Computed values

[DFT-r2SCAN] L21 AlFeCo2: net moment = 1.25 μB/atom; vs expt.: saturation moment per atom = 1.317 μB
[DFT-r2SCAN] Ti13Pt2N12 (I4/mmm): net moment = 0.00 μB/atom
[r2SCAN+rVV10] Na3NbS4 (P-421c): net moment = 0.00 μB/atom
[DFT-r2SCAN] Ta3CrC4 (R-3m) (remark: the magnetic order is undecided): net moment = 0.30 μB/atom
[r2SCAN+rVV10] AgSbTe2 (R3m): net moment = 0.00 μB/atom
[r2SCAN+rVV10] YK4Sb3Te8 (P4332): net moment = 0.00 μB/atom
[DFT-r2SCAN] Co3B (I4/mcm): net moment = 1.11 μB/atom; vs expt.: Co3B (Fe3C type, Pnma): saturation moment per atom = 0.833 μB
[DFT-r2SCAN] ZnPb2Ba2O7 (P-421m): net moment = 0.00 μB/atom
[DFT-HSE06] SrAs2O6 (P-31m): net moment = 0.00 μB/atom
[r2SCAN+U] TiMnO4 (P4/m): net moment = 0.00 μB/atom
[DFT-r2SCAN] GaZn2Sr2LiN4 (C2/m): net moment = 0.00 μB/atom
[DFT-r2SCAN] AuPt6IrSi4 (P-43m): net moment = 0.00 μB/atom